crystal, space group, system, experiment, method, volume [Å³ per atom]
CsNaLi2Sn2S4, Cm, -, -, r2SCAN, 27.6
Cd4Zn2SeS3Te2, C2, -1.5% biaxial strain in the (001) plane, -, PBEsol, 25.8
ZrHfS2Se2, No. 8, -, -, HSE06+D3, 24.4
CdTlFI2, No. 11, -, -, rVV10, 31.3
WSSe, No. 12, -, -, r2SCAN+rVV10, 19.3
Na2TaBiO6, R3, -1.6% biaxial strain in the (10-10) plane, -, PBEsol, 12.2
YLu3Co4 intermetallic, No. 8, -, -, r2SCAN, 18.8
Ga3P2As, P3m1, -, -, PET-OMAD-S (machine-learned potential), 20.9
ordered W0.5Mo0.5Se2, No. 8, at 2 GPa, -, rVV10, 20.5
GaAs (gallium arsenide), No. 36, -, GaAs (F-43m): volume 22.59 Å³/atom (diffraction), HSE06, 22.9
Ir5Ni intermetallic, No. 123, +2% biaxial strain in the (110) plane, -, HSE12, 13.7
magnesium zinc yttrium silicide MgZn3Y2Si4, No. 69, -, -, r2SCAN-L, 17.9
Na2PbI4, Cmmm, -1.2% biaxial strain in the (001) plane, -, r2SCAN, 38.5
Ir2CoNiCu2Al6, I4mm, -, -, PBEsol, 12.6
cesium sodium indium chloride CsNa2InCl6, No. 146, -, -, HSE06, 29.5
cadmium mercury zinc selenide Cd5HgZn2Se8, No. 156, -, -, PET-OMAD-S (machine-learned potential), 26.8
potassium mercury tin selenide K2HgSnSe4, No. 121, -, volume 28.27 Å³/atom (diffraction), r2SCAN+rVV10, 28.2
ordered Ga0.25In0.75N, No. 166, -, -, PBEsol, 11.7
lanthanum oxide La4O, No. 221, -, -, r2SCAN, 28.2
SrPbF6 (strontium hexafluoroplumbate), No. 148, -, SrPbF6 (P42/mmc): volume 15.20 Å³/atom (diffraction), r2SCAN, 13.5
Zr2Ta2GeSi, No. 99, -, -, PBEsol, 17.5
Zn4MgSSe4, No. 119, -1% uniaxial strain along [001], -, optB88-vdW, 23.3
CoAsO4, C2/m, -, -, r2SCAN+D3(BJ), 10.3
scandium gallium fluoride ScGaF6, No. 148, -, -, LDA, 12.2